First-principles data

AgInSn (F-43m) by r2SCAN meta-GGA (remark: doubtful) -> mean density of states in a window of roughly ±0.4 eV centred on EF 0.321 states/eV per atom
GaMgPd₅ (P4/mmm) by r2SCAN meta-GGA -> mean density of states in a window of roughly ±0.4 eV centred on EF 0.608 states/eV per atom
Co₂CuTe₄ (I4₁/amd) by r2SCAN meta-GGA -> mean density of states in a window of roughly ±0.4 eV centred on EF 0.343 states/eV per atom
PtRu (C2/m), Ni substitutional on Pt, 1/18 substitution by r2SCAN meta-GGA -> mean density of states in a window of roughly ±0.4 eV centred on EF 0.993 states/eV per atom
CoIrNi₂Sc₄ (R-3m), Hf substitutional on Sc (8-fold site), 1/16 substitution by BEEF-vdW -> mean density of states in a window of roughly ±0.4 eV centred on EF 0.658 states/eV per atom
Ba₃Ge₂Te₆ (I4/mmm) by DFT-LDA -> mean density of states in a window of roughly ±0.4 eV centred on EF 0.276 states/eV per atom
Co2B (I4/mcm) by MS-PBEl -> mean density of states in a window of roughly ±0.4 eV centred on EF 0.638 states/eV per atom, spin polarization near the Fermi level -47.34 %, largest local magnetic moment (spin contribution) 1.333 Bohr magnetons; vs experiment: ordered moment = 0.764 μB (for Co, saturation magnetization)
Ag₂Al₃Cu₇ (Imm2), neutral Al vacancy defect (next to 2 Ag and 10 Cu), simulation box of 36 atoms by r2SCAN meta-GGA -> mean density of states in a window of roughly ±0.4 eV centred on EF 0.286 states/eV per atom
GeRu₂SiZr (I4mm) by optB88-vdW -> mean density of states in a window of roughly ±0.4 eV centred on EF 0.458 states/eV per atom
Fe5Co (P-3m1), Zn substituting for Co, 25% Zn by optB88-vdW -> mean density of states in a window of roughly ±0.4 eV centred on EF 1.527 states/eV per atom, spin polarization near the Fermi level -30.49 %, total magnetic moment per cell 53.74 Bohr magnetons, largest local magnetic moment (spin contribution) 2.472 Bohr magnetons
HfNb₂Sn₂Zr (I4mm) by HISS -> mean density of states in a window of roughly ±0.4 eV centred on EF 0.398 states/eV per atom
AlBa₂Zn (R3m), Ge substitutional on Al, 1/7 substitution by HSE06 hybrid DFT -> mean density of states in a window of roughly ±0.4 eV centred on EF 0.819 states/eV per atom
Cu₂Rh₃Y (P6/mmm), neutral O at an interstitial site, simulation box of 36 atoms by r2SCAN+rVV10 -> mean density of states in a window of roughly ±0.4 eV centred on EF 0.875 states/eV per atom
MnAl (Pm-3m) by WC -> mean density of states in a window of roughly ±0.4 eV centred on EF 0.973 states/eV per atom, spin polarization near the Fermi level -74.75 %, largest local magnetic moment (spin contribution) 1.808 Bohr magnetons; vs experiment: MnAl (τ, P4/mmm): ordered moment = 1.94 μB (for Mn)
Al₄CoPt₂ (R-3m), neutral Pt vacancy defect, simulation box of 28 atoms by r2SCAN meta-GGA -> mean density of states in a window of roughly ±0.4 eV centred on EF 0.244 states/eV per atom
CMgSbSc₂ (P2/m) by OFR2 -> mean density of states in a window of roughly ±0.4 eV centred on EF 0.466 states/eV per atom